Computed values

At the PET-MAD-S 1.6 (machine-learned potential) level, t-tellurium (+0.5% biaxial strain in the (0001) plane) shows an average volume per atom of 36.7 A^3/atom. Experimentally, unstrained Te (P3121) has a volume of 33.94 Å³/atom (diffraction). According to AM05, ordered YIn₀.₅Ga₀.₅O₃ [R3] (on the lattice of Sc2InGaO6) has a computed electronic band gap of 3.44 eV. According to DFT-PBEsol, InGaO₃ [Cm] (+1% uniaxial strain along [010]) has a maximum first-shell Ga–neighbour separation r_max of 2.093 angstrom and a mean transverse strain ε_trans of -0.264 %. At the rev-vdW-DF2 level, MgCuO2 [P4mm] (on the lattice of MgSnO2) shows a mean NN distance of 1.971 angstrom and a mean bond length between the Cu site and its 4 nearest neighbours of 1.974 angstrom. According to DFT-PBEsol, Ni3Cu3Sn2 [Pm] (+0.75% uniaxial strain along [001]) has an electronic DOS in a window of about ±0.2 eV centered on the Fermi energy of 0.509 states/eV per atom, a strain energy per atom of 0.324 meV/atom and a uniaxial tensile stress (negative in compression) of 1.067 GPa. According to GFN1-xTB (tight binding), Si (elemental silicon) [P4₃2₁2] has an average volume per atom of 20.2 A^3/atom. As measured, Si (Fd-3m) has a volume of 20.02 Å³/atom (298 K, diffraction). At the DFT-r2SCAN level, Ta₂Nb₄CN₂ [C2] (+1% uniaxial strain along [001], other dimensions held) shows a mean NN distance of 2.171 angstrom, a shortest Nb nearest-neighbour distance of 2.175 angstrom and a maximum first-shell Nb–neighbour separation r_max of 2.186 angstrom. At the DFT-PBEsol level, Cr₆RuPdN₂ [P4/mmm] (remark: doubtful: it includes the strain energy of another functional's geometry) shows a formation energy of -0.28 eV/atom. At the SevenNet-l3i5 (machine-learned potential) level, NiAgAl₃ [P3m1] shows an average volume per atom of 15.8 A^3/atom. According to DFT-PBE, NiAl [Amm2] (started as Amm2) has an average volume per atom of 12.5 A^3/atom. Experimentally, NiAl (Pm-3m) has a volume of 11.96 Å³/atom (diffraction). At the DFT-PBEsol level, orthorhombic barium dibromide [Pnma] (remark: without LO-TO splitting) shows a highest Γ-point phonon frequency of 133 1/cm. According to DFT-PBEsol, T′-phase lanthanum copper oxide (+0.5% uniaxial strain along [100]) has a lattice parameter c of 12.48 angstrom, a ρ of 6.857 g/cm^3, a mean NN distance of 2.193 angstrom, a shortest Cu nearest-neighbour distance of 1.976 angstrom, a maximum first-shell Cu–neighbour separation r_max of 1.991 angstrom and a mean transverse strain ε_trans of -0.172 %. In the lab, unstrained La2CuO4 (Cmce) shows a density of 7.03 g/cm³ (single crystal, annealed in N2). In the lab, unstrained La2CuO4 (K2NiF4 type, I4/mmm) shows a = 3.79, c = 13.19 Å (oxygen excess delta, non-superconducting).